Compound; Space group; Case; Method; Computed Eg (direct) [eV]; observed
tetragonal Rb3TaO8; I-42m; on the lattice of Cs3TaO8; DFT (PBEsol); 3.148; -
Pt2SSe3; -; sheet, +2.4% biaxial strain in its plane; DFT (PBE); 1.307; -
InGaN2; P3m1; at 6 GPa; WC; 0.311; In0.5Ga0.5N (alloy, wurtzite, P63mc): band gap = 1.75 eV (film, 295 K, optical absorption)
hexagonal MoSSe; P-6m2; +1% uniaxial strain along [11-20]; HSE06@PBE; 1.360; -